Computed values

We ran PET-OMAD-S (machine-learned potential) on ordered Mg0.5Zn0.5S0.5Se0.5 (No. 160) and found that its energy of formation is -0.9 eV per atom.

When AlBAs2 (No. 35) is calculated with vdW-DF (remark: doubtful: it relaxed to a cell whose proportions differ from the given one's by over 8%), the energy of formation is 0.3 eV per atom.

We ran PBE+D3(BJ) on NbWMo2S8 (P3m1) and found that its energy of formation is -1.0 eV per atom.

When Ca2Mg2OF6 (No. 59) is calculated with PBE+D3(BJ) (remark: doubtful: it includes the strain energy of another functional's geometry), the energy of formation is -3.5 eV per atom.

We ran PBE on CrSnO3 (R3) (remark: not the ground state) and found that its energy of formation is -1.6 eV per atom.

When ordered Rh3Ge0.5Si0.5 (No. 123) is calculated with r2SCAN+rVV10 (remark: doubtful: it includes the strain energy of another functional's geometry), the energy of formation is -0.3 eV per atom.

We ran r2SCAN on ordered Mg0.75Zn0.25Se (No. 166) (remark: doubtful: it includes the strain energy of another functional's geometry) and found that its energy of formation is -1.2 eV per atom.

When PtIn4 (No. 229) is calculated with r2SCAN, the energy of formation is -0.2 eV per atom.

We ran r2SCAN on FeMn7C2 (No. 123) (remark: doubtful: it includes the strain energy of another functional's geometry) and found that its energy of formation is 0.3 eV per atom.

When Pt5TlAs (No. 123) is calculated with MACE-MPA-0 (machine-learned potential), the energy of formation is -0.1 eV per atom.

When Li4SrP2 (No. 166) is calculated with PBEsol, the energy of formation is -0.9 eV per atom.

We ran SevenNet-l3i5 (machine-learned potential) on CrN (No. 194) and found that its energy of formation is -0.6 eV per atom. When CrN (rock salt (B1), Fm-3m) is measured, the formation enthalpy is -28.2 kcal/mol (298 K).

When Th5Bi3 (No. 193) is calculated with SevenNet-l3i5 (machine-learned potential), the energy of formation is -0.4 eV per atom.

When HfNbN2 (No. 12) (C2/m site ordering) is calculated with r2SCAN+rVV10 (remark: doubtful: it includes the strain energy of another functional's geometry), the energy of formation is -1.6 eV per atom.

We ran PBEsol on ordered K0.5Li0.5NbO3 (No. 155) and found that its energy of formation is -2.6 eV per atom.

We ran PBE on FeInAsS (P4/nmm) and found that its energy of formation is 0.0 eV per atom.

We ran PW91 on HfCo4Al8 (No. 139) and found that its energy of formation is -0.5 eV per atom.

When ordered WS1.5Se0.5 (No. 25) is calculated with PET-OMAD-S+D3(BJ) (machine-learned potential), the energy of formation is -0.9 eV per atom.

We ran PBE on Ba2AgInO4 (No. 123) and found that its energy of formation is -1.8 eV per atom.

When PbCaZr2O6 (No. 123) is calculated with r2SCAN (remark: doubtful: it includes the strain energy of another functional's geometry), the energy of formation is -3.1 eV per atom.

We ran r2SCAN on Sn2SbNbO6 (No. 25) and found that its energy of formation is -1.6 eV per atom.

We ran SevenNet-l3i5 (machine-learned potential) on ordered Mg0.75Zn0.25O (No. 74) and found that its energy of formation is -2.4 eV per atom.

When ordered Sn0.75Si0.75Ge0.5C (No. 156) is calculated with PBE, the energy of formation is 0.4 eV per atom.

When CoPtAl2 (No. 225) is calculated with MACE-MPA-0 (machine-learned potential), the energy of formation is -0.8 eV per atom.

We ran LDA on Au5In (No. 25) and found that its energy of formation is 0.0 eV per atom.

When AuNi4In3 (No. 187) is calculated with LDA (remark: doubtful: it includes the strain energy of another functional's geometry), the energy of formation is 0.4 eV per atom.

We ran LDA on BN (P-6m2) (started as P-6m2) (remark: doubtful: it includes the strain energy of another functional's geometry) and found that its energy of formation is -1.5 eV per atom. Experimentally, BN (P63/mmc) has a formation enthalpy of -250.7 kJ/mol, or -1.299 eV/atom (powder, 298.15 K, fluorine bomb calorimetry).

We ran SCAN on a sheet of CrI3 (remark: doubtful: it includes the strain energy of another functional's geometry) and found that its energy of formation is -0.8 eV per atom.

When HfVO4 (No. 4) (in the ferromagnetic phase) is calculated with PBE, the energy of formation is -2.8 eV per atom.

When Zn4SnSeTe4 (No. 99) is calculated with MACE-MPA-0 (machine-learned potential) (remark: doubtful: it includes the strain energy of another functional's geometry), the energy of formation is -0.1 eV per atom.

When Li3AuO (No. 221) is calculated with PBEsol, the energy of formation is -1.2 eV per atom.

We ran PW91 on KTaO3 (Pm-3m) and found that its energy of formation is -2.9 eV per atom. In the lab, it shows a formation enthalpy of -1408 kJ/mol (perovskite, powder, calorimetry).